Simulation summary

Calculations on Cu2MgSiSe4 (Pmn21) with HSEsol yield a volume of 21.6 Å³/atom. Experimentally, it has a volume of 21.98 Å³/atom (293 K, diffraction).

Calculations on tetragonal HgMgTe2 (I-42d) with HSEsol yield a volume of 33.6 Å³/atom.

Calculations on orthorhombic CdO6Pt3 (Cmmm) with r2SCAN+U yield a volume of 11.7 Å³/atom.

Calculations on monoclinic Ag3ClSe4 (C2) with HSEsol yield a volume of 24.8 Å³/atom.

Calculations on orthorhombic Hf4N6U (Cmcm) with r²SCAN yield a volume of 12.4 Å³/atom.

Calculations on Sb2Te3 (Pnma) with HSE06+D3 yield a volume of 30.6 Å³/atom. Experiment gives Sb2Te3 (R-3m) a volume of 31.24 Å³/atom (diffraction).

With HSE, we obtain for monoclinic GeKS4Y (P2_1) a volume of 26.0 Å³/atom.

Calculations on antiperovskite CInLa3 with r²SCAN yield a volume of 29.0 Å³/atom.

Calculations on tetragonal AgAlSiTe4 (I-4) with r2SCAN+rVV10 yield a volume of 30.4 Å³/atom.

With r2SCAN+rVV10, we obtain for MgZrI6 (P-31c) a volume of 38.0 Å³/atom.

Calculations on triclinic As2CuO8Zn2 (P-1) with r2SCAN+U yield a volume of 12.0 Å³/atom. Experiment gives it a volume of 12.06 Å³/atom (diffraction).

Calculations on monoclinic GeO8Ti3 (P2/m) with HSE yield a volume of 10.1 Å³/atom.